DFT results

hexagonal HgZnSe2 (P6_3mc) was studied in DFT (PBEsol), where its bulk elastic modulus equals 56 GPa. orthorhombic NiSi (Pnma) ((001) in-plane biaxial strain of +1.5%) was studied in DFT (r2SCAN), where its average volume per atom equals 12.1 Å³ per atom. In the lab, unstrained NiSi (Pnma) shows a volume of 12.10 Å³/atom (diffraction). TlSiS3 (P-31m) was studied in rev-vdW-DF2, where its lowest zone-center optical phonon frequency (negative if imaginary) equals 52.48 cm-1. Within DFT (PBEsol), orthorhombic Ga2Al2N3As (Cmm2) is found to have an enthalpy of formation of -0.58 eV/atom. Within DFT (PBEsol), monoclinic Au2AgCuIn2 (C2) is found to have a bulk elastic modulus of 108 GPa. Within MACE-MPA-0 (machine-learned potential), tetragonal CaCu2Si2N (I4/mmm) is found to have a lowest zone-center optical phonon frequency (negative if imaginary) of 112.4 cm-1. Within PET-OMat-S (machine-learned potential), orthorhombic InGa4As5 (Imm2) is found to have a ΘD (elastic) of 288.9 K. Within DFT (PBEsol), Co2Sn2Si (P-3m1) is found to have a lowest zone-center optical phonon frequency (negative if imaginary) of 94.91 cm-1. Within hybrid DFT (HSE06), cubic Ta3Ru (Pm-3n) (remark: doubtful: it includes the strain energy of another functional's geometry) is found to have an enthalpy of formation of -0.36 eV/atom. triclinic In6N2P2SbAs (P1) was studied in r2SCAN+SOC, where its density of states within about 0.4 eV of the Fermi energy equals 0.056 states/eV per atom. Within DFT (PBEsol), monoclinic Ga4In (C2/m) is found to have a bulk elastic modulus of 47 GPa. Within DFT (PBEsol), monoclinic Na2CN2 (C2/m) is found to have an average volume per atom of 12.9 Å³ per atom. Within DFT (r2SCAN), layered hexagonal MgMoN2 (-1% strain applied along the [0001] axis) is found to have an average volume per atom of 9.6 Å³ per atom. In experiments on unstrained MgMoN2 (P63/mmc), the volume is 9.68 Å³/atom (298 K, diffraction). B2 CoGa (Pm-3m) (pressurized to 9 GPa) was studied in DFT (r2SCAN), where its calculated Eg equals 0.00 eV. Within DFT (LDA), MoSi2-type AlAu2 is found to have a density of states within about 0.2 eV of the Fermi energy of 0.233 states/eV per atom and an avg. Fermi velocity vF of 11.60 10⁵ m/s. Within HSE12s, triclinic HfNb3PtIn (P1) is found to have a calculated Eg of 0.00 eV. Ge4SnTe5 (Immm) was studied in DFT (PBEsol), where its bulk elastic modulus equals 53 GPa. tetragonal Mg2CdZnO4 (P-4m2) (pressurized to 4 GPa) was studied in DFT (r2SCAN), where its cell length a equals 3.276 Å, its lattice parameter c equals 9.298 Å, its theoretical density equals 4.832 g/cc, its average distance from each atom to its closest neighbor equals 1.982 Å, its d_min(Mg–first shell) equals 1.951 Å and its maximum first-shell Mg–neighbour separation r_max equals 1.951 Å. monoclinic GePbN2O (Cm) was studied in DFT (r2SCAN), where its mean bond length between the Pb site and its 4 nearest neighbours equals 2.121 Å. Within DFT (r2SCAN), cubic Sr2TiAlO6 (Fm-3m) is found to have a cell length a of 7.710 Å, a theoretical density of 5.016 g/cc and an average distance from each atom to its closest neighbor of 2.070 Å. Ag2CdSiSe4 (I-42m) (+1% uniaxial strain along [001]) was studied in hybrid DFT (HSE06), where its calculated Eg equals 1.34 eV. Within PBEsol+DMFT, Ti3AuAl2 (P4/mmm) is found to have a max. long-lived d moment (PM state) of 0.317 μB, a largest instantaneous d-electron local moment of 1.686 μB and a quasiparticle mass enhancement of 1.316. tetragonal Y2PdAg (P4/mmm) ((110) in-plane biaxial strain of +2%) was studied in DFT (LDA), where its density of states within about 0.2 eV of the Fermi energy equals 0.777 states/eV per atom and its avg. in-plane stress (+ = tension) equals 2.423 GPa. Within HSE06+D3(BJ), Pt2Se3Te (P3m1) (+2% uniaxial strain along [1-100]) is found to have a calculated Eg of 0.00 eV.